Computed values

| formula | space group | system | theory | remark | result | measured |
|---|---|---|---|---|---|---|
| Ti2NbC2 | R-3m | - | r2SCAN | - | computed bandgap 0.00 eV | - |
| monoclinic RuSi2O6 | P2_1, No. 4 | - | r2SCAN | - | ΔEf -2.33 eV atom⁻¹ | - |
| hexagonal MgFeC2 | P6_3/mmc, No. 194 | - | r2SCAN | - | total magnetic moment per atom 0.00 Bohr magnetons per atom | - |
| rutile-type TeO2 | - | - | HSE06 | - | computed bandgap 0.42 eV | TeO2 (P41212): optical gap 3.69 eV (from a Tauc plot for an indirect gap, at room temperature, by diffuse reflectance, on a powder) |
| tetragonal Mn2CuGa | I4/mmm, No. 139 | (101) slab | r2SCAN | - | electron work function 3.93 eV | - |
| monoclinic NaCu2Mg2CrV4O16 | C2/m, No. 12 | - | r2SCAN | the magnetic order is undecided | total magnetic moment per atom 0.04 Bohr magnetons per atom | - |
| orthorhombic Co2Ni | Pnma, No. 62 | - | r2SCAN | - | total magnetic moment per atom 1.45 Bohr magnetons per atom | - |
| monoclinic Tc2OBr2Cl4 | C2/m, No. 12 | (401) slab | r2SCAN+rVV10 | - | surface energy γ 0.16 J m⁻² | - |
| orthorhombic ZrP2 | Pnma, No. 62 | - | r2SCAN+rVV10 | - | mean atomic volume 16.7 Å^3/atom | volume 16.69 Å³/atom (diffraction) |
| trigonal Mg2V3Mo6N12 | P-31m, No. 162 | (0001) slab | PBEsol | - | surface energy γ 1.78 J m⁻² | - |
| Sc2InN3 | Amm2 | - | r2SCAN | - | ΔEf -1.38 eV atom⁻¹ | - |
| NbO-type ReN | - | - | r2SCAN | - | theoretical density 15.14 g/cm³; cohesive energy (E_coh) 6.21 eV atom⁻¹; density of states at the Fermi level 0.51 per eV per atom | - |